Computed values

Crystal & Space group & System & measured & Functional & Computed minimum direct band gap [eV] \\
\hline
Ba2MgMoO6 & Fm-3m & - & band gap 2.7 eV (powder, diffuse reflectance) & HSE06 hybrid DFT & 3.617 \\
Pb3PtS7Te & R3m & - & - & MS-PBEl & 0.604 \\
4H-SnS2 & P63mc & -1% biaxial strain in the (0001) plane & unstrained SnS2 (CdI2 type (C6), P-3m1): smallest direct gap 2.88 eV (direct transition, optical absorption) & DD-r2SCANH & 2.642 \\
MgO & P3m1 & - & MgO (Fm-3m): band gap 7.83 eV & HSE06 hybrid DFT & 5.114 \\